DFT results

| compound | symmetry | case | method | remark | result | experiment |
|---|---|---|---|---|---|---|
| PbF3 | Fm-3m | (001) surface, 13.5 Å film | r2SCAN+rVV10+SOC | - | surface formation energy 0.21 J m-2 | - |
| ZrSnSe4 | Cmc21 | - | HSE12s | - | calculated VBM–CBM gap 1.02 eV | - |
| Co3Cu5 | R-3m | - | MACE-MPA-0 (machine-learned potential) | without LO-TO splitting | highest Γ-point phonon frequency 244 cm^-1 | - |
| La2Cr2C3 | C2/m | Mo_Cr, site fraction 1/8 | vdW-DF-cx | - | electronic DOS in a window of about ±0.4 eV centered on the Fermi energy 0.684 states/eV per atom | - |
| PtS (platinum(II) sulfide) | P42/m | Co_Pt (site 3 of 3), doped with 6.25% cobalt | TM | - | net spin magnetization integrated over the cell 1 Bohr magnetons; maximum spin magnetic moment on a single atom 1.044 Bohr magnetons | - |
| ZrCo4P2 | P42/mnm | (001) surface, 7.0 Å film | DFT-PBEsol | - | electronic DOS in a window of about ±0.2 eV centered on the Fermi energy 1.234 states/eV per atom; spin polarization near the Fermi level -34.55 %; maximum spin magnetic moment on a single atom 1.012 Bohr magnetons | - |
| orthorhombic lanthanum gallate | Pnma | Y_La, doped with 25% yttrium | N12 | - | calculated width of the largest electronic gap close to EF 3.820 eV; calculated energy of the lowest unoccupied state relative to the highest occupied state 3.820 eV | undoped LaGaO3 (Pnma): band gap 4.4 eV |
| Hf3Rh2NiInAl2 | Cm | neutral Hf vacancy (site 2 of 2), 27-atom cell | OFR2 | - | electronic DOS in a window of about ±0.4 eV centered on the Fermi energy 0.583 states/eV per atom | - |